Calculated properties

PBE gives La3YO6 (#156) (remark: doubtful: it includes the strain energy of another functional's geometry) a ΔEf of -3.34 eV/atom.
SevenNet-l3i5 (machine-learned potential) predicts that Eu4Cl5F3 (#215) has a mean atomic volume of 24.2 Å³/atom.
MACE-MPA-0 (machine-learned potential) predicts that Ni2AuAlSb2 (R3m) has a shear modulus (VRH average) of 30.56 GPa, a Hill Young's modulus EH of 83.05 GPa, an elastic stiffness c11 of 135.0 GPa, an elastic stiffness c12 of 75.07 GPa, an elastic stiffness c13 of 80.29 GPa and an elastic stiffness c33 of 140.8 GPa.
HSE06@PBE predicts that the (110) surface of Pb2SSe (P4mm) (12.3 Å film) has an E_vac − E_CBM of 3.17 eV.
r²SCAN+rVV10 gives ordered SnS1.25Se0.75 (#156) a harmonic average of the effective mass of holes over crystal directions of 0.756 mₑ.
r²SCAN predicts that Y3ScHfZrO10 (#8) has a mean atomic volume of 15.0 Å³/atom.
HSE06 gives a neutral Te-on-Pb antisite (next to 2 Se and 4 Te) in Sn2Pb3Se4Te (I4mm) (30-atom cell) (remark: doubtful: the step to a band edge, which was taken from another method's bands, may not hold here) a calculated electronic gap between occupied and empty levels of 0.000 eV.
PET-OMat-S (machine-learned potential) predicts that a sheet of ZrTiSn2S4Se4 has an E_mix (reference: TiSnS2Se2 and ZrSnS2Se2 sheets of the same type) of 2.863 meV/atom.
r²SCAN gives W5Mo2C7 (#8) an a of 7.581 angstrom, a b of 2.914 angstrom and a unit-cell parameter c of 13.18 angstrom.
revPBE predicts that SrPbZrTiO6(100) surface (#82) (d_slab = 8.6 Å) has an ionization potential (IP) of 5.50 eV.
PBEsol predicts that Ta3CN2(010) surface (#38) (d_slab = 4.5 Å) has a density of states N(E) averaged over approximately EF ± 0.2 eV of 0.958 states/eV per atom.
PBEsol gives ordered Sn0.25Si0.75(100) surface (#51) (H-capped slab of thickness 7.9 Å) a film thickness t between the outermost non-hydrogen atom centers of 6.421 angstrom and a shortest distance between non-H atoms of 2.351 angstrom.
PBEsol gives Ca3Zr3Sn2C2 (#115) an a of 4.681 angstrom and a unit-cell parameter c of 9.365 angstrom.
PBEsol gives Heusler VMn2Al(110) surface (#225) (d_slab = 4.1 Å) (remark: doubtful) a density of states N(E) averaged over approximately EF ± 0.2 eV of 0.870 states/eV per atom, a spin polarization P close to the Fermi level of -42.27 % and a largest atomic spin magnetic moment of 2.158 μ_B.
r²SCAN gives PdNi (#187) a density of states N(E) averaged over approximately EF ± 0.2 eV of 1.434 states/eV per atom, a mean Fermi velocity ⟨vF⟩ of 2.394 10⁵ m/s, a spin polarization P close to the Fermi level of -81.85 % and a largest atomic spin magnetic moment of 0.932 μ_B.
HSE06@PBE gives a (110)-oriented slab of BeSnP2 (roughly 10 angstroms thick, using the ordered phase's crystallographic axes, outermost phosphorus atoms replaced by arsenic) an ionization potential (IP) of 5.26 eV.
r²SCAN+rVV10 predicts that PtCuAl4 (Cmme) has a density of states N(E) averaged over approximately EF ± 0.4 eV of 0.373 states/eV per atom.
PBE+D4 gives orthorhombic Bi2Se3(001) surface (#62) (d_slab = 22.9 Å) an E_vac − E_CBM of 4.38 eV.
r²SCAN+D3(BJ) predicts that a neutral Se vacancy (next to 3 Hf) in Hf3SnSe8 (#164) (supercell size: 36 atoms) has a density of states N(E) averaged over approximately EF ± 0.4 eV of 0.122 states/eV per atom.
PBEsol predicts that the (110) face of orthorhombic tridymite (SiO2) (#20) (d_slab = 13.2 Å) (remark: doubtful: it includes the strain energy of another functional's geometry) has a surface energy γ of 1.79 J m⁻². Measurements on SiO2 (amorphous) find a mean surface energy of 0.26 J/m² (296 K, total surface energy, anhydrous, heat of solution).
HSE06@PBE predicts that a sheet of MoSeS (C2/m) (2 layers) has a calculated band gap of 1.76 eV. In experiments on MoSeS (P3m1), the optical gap is 1.68 eV (film, 1 layer, photoluminescence).
r²SCAN+rVV10 predicts that F replacing O (site 1 of 3) in ScLuAl2O6 (#164) (substituted fraction x = 1/18) has a net spin magnetization integrated over the cell of 0.938 μ_B and a largest atomic spin magnetic moment of 0.164 μ_B.
PET-OMAD-S+D3(BJ) (machine-learned potential) gives Ga4Al2Sb3As3 (#8) a mean atomic volume of 24.9 Å³/atom.
PBE+D3(BJ) gives the (100) surface of BaCdPF (P4/nmm) (6.6 Å film) an ionization potential (IP) of 3.64 eV.
PBE gives Al5GaN6 (#157) an estimated Vickers hardness (empirical correlation) of 17.88 GPa, a vL (polycrystal) of 9.714 km s⁻¹, a vt (polycrystal) of 5.662 km s⁻¹ and a θD from the mean sound velocity of 845.5 K.
PBEsol gives substitutional Fe in α-W (substituted fraction x = 1/32) a substitutional energy of 0.78 eV.
PBE gives rock-salt PbSe(001) surface (d_slab = 15.5 Å) an ionization potential (IP) of 4.51 eV.
r²SCAN+rVV10 gives As substituting for Se in Sn3S4Se2 (P-3m1) (1 in 8) (remark: doubtful) a net spin magnetization integrated over the cell of 0.375 μ_B and a largest atomic spin magnetic moment of 0.083 μ_B.
revTPSS gives a neutral N vacancy in ordered Sc0.75Al0.25N (#215) (32-site supercell, all Δμ = 0 relative to the elemental phases) (remark: doubtful: it includes the strain energy of another functional's geometry) an E_form of 3.81 eV.
PBEsol predicts that the (010) surface of W2MoGeSi5 (Cm) (9.1 Å film) has an electron work function of 4.42 eV.
r²SCAN gives ordered Sc0.6Al0.1Ga0.3N (#38) a conduction-band effective mass of 0.29 mₑ.
r²SCAN+rVV10 gives a two-dimensional crystal of PtS2 (#164) (1-layer slab) a calculated minimum direct energy gap of 2.154 eV.